DFT results

[DFT-PBEsol] ordered Sc0.25Ga0.25Al0.5N [P-42m, tetragonal], +1.6% biaxial strain parallel to (001): static dielectric constant κ = 10.6
[rev-vdW-DF2] WMoS2Te2 [P3m1], -1.6% uniaxial strain along [1-100]: E_strain = 3.087 meV/atom, uniaxial stress (tension positive) = -2.792 GPa
[r²SCAN+rVV10] Re2LuSiC [Cmcm, orthorhombic], lattice fixed to that of LaRe2SiC: mean density of states in a window of roughly ±0.2 eV centred on E_F = 0.459 states/eV per atom
[PBE+D3(BJ)] NbCl2Br2 [Cm]: unit cell dimension a = 12.08 angstrom, length of lattice vector b = 6.964 angstrom, length of lattice vector c = 8.454 angstrom, ρ = 4.042 g cm⁻³, mean nearest-neighbor separation = 2.440 angstrom, β angle of the conventional unit cell = 131.6 deg
[DFT-PBEsol] nickel oxide (NiO) [Fm-3m, cubic] (remark: not the ground state; doubtful; without LO-TO splitting): highest Γ-point phonon frequency = 337 cm-1; vs measured: highest zone-centre phonon = 399 cm⁻¹ (at room temperature, by infrared reflectivity, on a single crystal)
[PET-OMAD-S (machine-learned potential)] Au2Sr [P6/mmm, hexagonal], -1% biaxial strain parallel to (0001): E_strain = 2.407 meV/atom, mean biaxial stress (tension positive) = -1.608 GPa
[DFT (LDA)] FeCo3 [Cmmm]: mean density of states in a window of roughly ±0.2 eV centred on E_F = 1.928 states/eV per atom, average v_F = 2.121 10⁵ m/s, spin polarization ratio near the Fermi energy = 17.73 %, maximum local spin moment = 1.583 μB
[mBJ] SnPbSeTe [P4/mmm], +1.5% uniaxial strain along [001]: calculated energy band gap = 0.00 eV